When Rh$_4$Pd$_5$ intermetallic (space group No. 139) is calculated with OFR2, the V/N is 14 Å^3/atom.
When Sn$_3$GeO$_8$ (space group No. 71) is calculated with r²SCAN, the V/N is 11 Å^3/atom.
Measurements on In2VO5 (Pnma) find a volume of 11.62 Å³/atom (diffraction). We ran r²SCAN on In$_2$VO$_5$ (indium vanadium oxide) (space group No. 62) and found that its V/N is 12 Å^3/atom.
When Mg$_2$ZnO$_3$ (magnesium zinc oxide) (space group No. 164) is calculated with r2SCAN+rVV10, the V/N is 9 Å^3/atom.
We ran r2SCANh on SrMg$_3$SnN$_4$ (strontium magnesium tin nitride) (space group No. 8) and found that its V/N is 14 Å^3/atom.
When Hf$_3$WN$_6$ (hafnium tungsten nitride) (space group No. 36) is calculated with r²SCAN, the V/N is 12 Å^3/atom.
Experimentally, CaGaO(BO3) (Ccc2) has a volume of 13.38 Å³/atom (diffraction). We ran r²SCAN on CaGaO(BO$_3$) (space group No. 37) and found that its V/N is 13 Å^3/atom.
We ran r²SCAN on In$_3$Te$_2$ (indium telluride) (space group No. 164) and found that its V/N is 33 Å^3/atom.
As measured, TbPO4 (I41/amd) has a volume of 12.13 Å³/atom (diffraction). When TbPO4 (space group P21/c) is calculated with r²SCAN, the V/N is 11 Å^3/atom.
We ran r²SCAN on Ho$_5$AsS$_5$ (space group No. 12) and found that its V/N is 23 Å^3/atom.
When Mn$_2$GeO$_6$ (space group No. 162) is calculated with r²SCAN, the V/N is 9 Å^3/atom.
When BiZrO$_4$ (bismuth zirconium oxide) (space group No. 2) is calculated with r2SCANh, the V/N is 13 Å^3/atom.
When Gd3Al5O12 (space group Ia-3d) is calculated with r²SCAN, the V/N is 11 Å^3/atom.
When ZnTe (F-43m) is measured, the volume is 28.22 Å³/atom (diffraction). When ZnTe (space group F-43m) is calculated with PBE0, the V/N is 29 Å^3/atom.
When ZnPt$_3$O$_6$ (zinc platinum oxide) (space group No. 65) is calculated with r2SCAN+rVV10, the V/N is 11 Å^3/atom.
We ran r²SCAN on Ag$_4$TeSe$_2$ (space group No. 12) and found that its V/N is 25 Å^3/atom.
We ran r²SCAN on Sm$_3$Rh$_4$As$_4$ (samarium rhodium arsenide) (space group No. 71) and found that its V/N is 19 Å^3/atom.
We ran r2SCAN+rVV10 on Mg2In2S5 (space group P-3m1) and found that its V/N is 22 Å^3/atom.
When BaMn6O12 (space group C2/m) is calculated with r²SCAN, the V/N is 11 Å^3/atom.
Experimentally, MgMoO4 (C2/m) has a volume of 13.23 Å³/atom (293 K, diffraction). We ran r²SCAN on wolframite-type MgMoO$_4$ and found that its V/N is 11 Å^3/atom.
When orthorhombic ZnSnN2 (space group Pna21) is calculated with r²SCAN, the V/N is 13 Å^3/atom.
We ran r²SCAN on Hf$_6$PtAl$_2$ intermetallic (space group No. 189) and found that its V/N is 20 Å^3/atom.
We ran r²SCAN on Er2NiS (space group Cmcm) and found that its V/N is 20 Å^3/atom.
When MgInGaS$_4$ (magnesium indium gallium sulfide) (space group No. 82) is calculated with r2SCAN+rVV10, the V/N is 23 Å^3/atom.
When Sr2NbMoO6 (space group C2/m) is calculated with r2SCAN+rVV10, the V/N is 13 Å^3/atom.
When La$_2$ZnTi$_3$O$_{10}$ (lanthanum zinc titanium oxide) (space group No. 119) is calculated with HSE, the V/N is 12 Å^3/atom.
When Co$_3$Ni$_4$ intermetallic (space group No. 139) is calculated with r²SCAN, the V/N is 11 Å^3/atom.
When CdGa$_4$O$_7$ (cadmium gallium oxide) (space group No. 15) is calculated with HSE, the V/N is 13 Å^3/atom.
When MnSb$_2$Se$_4$ (space group No. 12) is calculated with r2SCAN+rVV10, the V/N is 26 Å^3/atom.
We ran r²SCAN on TaRu$_3$ intermetallic (space group No. 187) and found that its V/N is 15 Å^3/atom.
We ran r2SCAN+D4 on HfS$_2$Br$_2$ (space group No. 12) and found that its V/N is 26 Å^3/atom.
Experimentally, LaPd5 (P6/mmm) has a volume of 17.97 Å³/atom (diffraction). We ran r²SCAN on LaPd5 (space group Cmmm) and found that its V/N is 17 Å^3/atom.